Computed values

Calculations on InSbSe₃ in R3m with PBE+D3(BJ) yield a calculated smallest direct gap of 0.526 eV. In the lab, InSbSe3 (Pnma) shows a band gap of 0.92 eV (optical measurement).
Calculations on the (100) face of Ge₂Si in C2/m (H-capped slab of thickness 12.0 Å) with HSE06@PBE yield a calculated smallest direct gap of 1.579 eV.
Calculations on a 2D sheet of ZrSSe in P3m1 (1-layer) with optB88-vdW yield a calculated smallest direct gap of 1.211 eV.
Calculations on the (110) face of cubic SrF₂ (14.3 Å thick film) with HSE06 yield a calculated smallest direct gap of 7.124 eV.
With HSE06, we obtain for a sheet of LiCuBr2 in P-4m2 (2 layers) a calculated smallest direct gap of 3.851 eV.
Calculations on the (010) surface of Ge2SiN4 in P21/m (4.6 Å film) with PBE yield a calculated smallest direct gap of 0.541 eV.
With HSE06@PBE, we obtain for InAl₂As₂Sb in Imm2 a calculated smallest direct gap of 1.321 eV.
With HSE06@PBE, we obtain for a thin (111)-oriented layer of CaF₂ (approximately 13 Å thick, with H on the outermost F sites) a calculated smallest direct gap of 6.393 eV.
Calculations on the (001) face of ordered Hf₀.₅Zr₀.₅O₂ in P2₁/c (10.8 Å thick film) with PBE0@PBE yield a calculated smallest direct gap of 6.084 eV.
Calculations on MgSn₅O₆ in Cm with r²SCAN+rVV10 yield a calculated smallest direct gap of 1.496 eV.
With PBE, we obtain for the (11-20) surface of MgSnBi2 in R3m (4.8 Å film) a calculated smallest direct gap of 0.689 eV.
Calculations on the (100) face of Sc₂GaN₃ in Cmc2₁ (16.1 Å thick film) with PBE yield a calculated smallest direct gap of 1.043 eV.